First-principles data

PBE+D3(BJ) predicts that the neutral W vacancy (VW) in 2H-WSe$_{2}$ (P6$_{3}$/mmc) (24-atom host supercell, Se-rich regime) has a defect formation enthalpy ΔH$_{f}$ of 3.18 eV.
GGA-PBEsol predicts that ZnZrO$_{3}$(11$\bar{2}$0) surface (R3c) (10.6 Å thin film) has a calculated lowest direct band-gap energy E$_{dir}$ of 3.115 eV.
GGA-PBEsol gives ZrWC$_{2}$ (P$\bar{6}$m2) a ΔH$_{f}$ of -0.16 eV atom⁻¹.
GGA-PBEsol predicts that La$_{2}$Pd$_{4}$Ga$_{3}$Al$_{3}$ (P6/mmm) has a mean atomic volume of 18.1 Å³/atom.
GGA-PBEsol predicts that a neutral Sn vacancy in SnGe3 (P63mc) (32-atom cell, Sn-rich) (remark: doubtful) has a defect formation enthalpy ΔH$_{f}$ of 2.01 eV.
r2SCAN+D3(BJ)-ATM predicts that WVS4 (C2/m) has a ΔH$_{f}$ of -1.03 eV atom⁻¹.
r2SCAN meta-GGA predicts that the (010) surface of BaPI (Cc) (5.1 Å film) (remark: doubtful: the cells may differ in a second way, such as a distortion that only some of them made, so their differences needn't come from the stated change) has a calculated lowest direct band-gap energy E$_{dir}$ of 1.500 eV.
GGA-PBEsol predicts that TiNiGe$_{2}$(010) surface (Pmn2$_{1}$) (11.5 Å thin film) has a surface energy σ of 1.31 J m-2.
GGA-PBE predicts that Na$_{2}$LiRh$_{3}$O$_{6}$(010) surface (C2/m) (14.1 Å thin film) has a surface energy σ of 1.58 J m-2.
GGA-PBEsol gives YAl$_{2}$N$_{3}$(110) surface (Cmc2$_{1}$) (15.0 Å thin film) an average distance from each atom to its closest neighbor of 1.932 angstrom, a height difference between the highest and lowest nuclei in the film of 13.54 angstrom and a closest atom–atom distance of 1.819 angstrom.
DFT-LDA gives WC-type NbN a ΔH$_{f}$ of -1.58 eV atom⁻¹. In the lab, NbN (hexagonal) shows a formation enthalpy of -55.9 kcal/mol, or -1.21 eV/atom (298 K).
HSE06@PBE predicts that cristobalite SiO$_{2}$(001) surface (P4$_{1}$2$_{1}$2) (5.2 Å thin film) has a calculated band gap of 5.29 eV. When bulk SiO2 (phase not stated) is measured, the band gap is 9.0 eV (300 K).
GGA-PBEsol gives a (110) film of NiAg (about 8 Å thick) a magnetic moment of 0.19 μ_B/atom.
r2SCAN meta-GGA gives SrLaCuO$_{4}$(100) surface (I4mm) (9.5 Å thin film) a calculated band gap of 0.00 eV.
GGA-PBEsol gives Hf4TiN5 (I4/mmm) an a-axis lattice constant of 3.151 angstrom, a lattice constant c of 22.28 angstrom, a density of 12.49 g/cm³, an average distance from each atom to its closest neighbor of 2.188 angstrom and a closest atom–atom distance of 2.140 angstrom.
r2SCAN meta-GGA gives a neutral Ge interstitial in diamond-cubic Ge (Fd-3m) (32-atom cell, from the pure elements) (remark: doubtful: it includes the strain energy of another functional's geometry) a defect formation enthalpy ΔH$_{f}$ of 3.93 eV.
GGA-PBEsol predicts that the neutral As vacancy (VAs) (next to 3 Al and 1 In) in InGaAlAs$_{3}$ (P3m1) (24-atom host supercell, chemical potentials taken from the elemental phases) has a defect formation enthalpy ΔH$_{f}$ of 3.20 eV.
rSCAN predicts that a 2D sheet of tetradymite-type Sb$_{2}$SeTe$_{2}$ (3 ML) has a valence band maximum below the vacuum level of 4.72 eV.
GGA-PBE gives NbMoAs$_{4}$(100) surface (C2/m) (4.2 Å thin film) an electronic DOS in a window of about ±0.2 eV centered on the Fermi energy of 1.044 states/eV per atom.
HSE06@PBE gives a 2D sheet of Bi$_{2}$Te$_{2}$S (R$\bar{3}$m) (3 ML) a calculated band gap of 0.69 eV. In experiments on bulk Bi2Te2S (R-3m), the band gap is 0.22 eV (polycrystal, from the Seebeck coefficient against temperature).
GGA-PBEsol predicts that hexagonal Mg2Ni (P6222) has a mean atomic volume of 16.6 Å³/atom. In experiments on it, the volume is 17.25 Å³/atom (diffraction).
GGA-PBE predicts that ferroelectric LiNbO$_{3}$(11$\bar{2}$0) surface (10.4 Å thin film) has a calculated band gap of 3.14 eV. Experiment gives LiNbO3 (R3c) an optical gap of 3.72 eV (single crystal, undoped).
DFT-LDA predicts that cotunnite-type CaH$_{2}$(010) surface (Pnma) (7.1 Å thin film) has a calculated lowest direct band-gap energy E$_{dir}$ of 3.094 eV.
rev-vdW-DF2 predicts that a 2D sheet of PbSnO$_{2}$Cl$_{2}$ (Pc) (number of layers: 1) has a CBM depth below vacuum of 5.05 eV.
DFT-LDA gives WMo (Cmmm) an electronic DOS in a window of about ±0.2 eV centered on the Fermi energy of 0.566 states/eV per atom.
GGA-PBEsol gives Al substituting for Ge (site 3 of 11) in Ge11Si (P1) (1 in 22) an a-axis lattice constant of 4.012 angstrom, a unit-cell parameter b of 6.910 angstrom, a lattice constant c of 10.63 angstrom, an average distance from the dopant site to its 4 nearest neighbors of 2.458 angstrom and a volumetric strain based on volume per atom of 0.363 %.
AM05 predicts that SiGe$_{7}$ (R3) (remark: doubtful: it includes the strain energy of another functional's geometry) has a ΔH$_{f}$ of 0.13 eV atom⁻¹.
revPBE predicts that zinc-blende GaP(110) surface (3.8 Å thin film) has a valence band maximum below the vacuum level of 5.42 eV. In experiments on it, the ionisation energy is 6.01 eV ((110) face).
PET-OMat-S+D3(BJ) (machine-learned potential) predicts that a 2D sheet of Sb$_{4}$SeTe$_{5}$ (Cm) (2 ML) has a cleaving energy of 0.40 J m-2.
LDA+U predicts that SrCaTiMnO$_{6}$ (Pmmm) has a largest local magnetic moment (spin contribution) of 2.771 μB.
GGA-PBEsol predicts that w-BN(10$\bar{1}$0) surface (P6$_{3}$mc) (6.6 Å thin film) has a calculated lowest direct band-gap energy E$_{dir}$ of 4.537 eV. As measured, BN (hexagonal (h-BN), P63/mmc) has a smallest direct gap of 6.4 eV (film, 300 K, photocurrent spectroscopy).
GGA-PBE gives Si(001) surface (C2/m) (H-terminated 7.9 Å slab) a calculated lowest direct band-gap energy E$_{dir}$ of 1.353 eV. Measurements on bulk Si (phase not stated) find a smallest direct gap of 3.4 eV (4 K).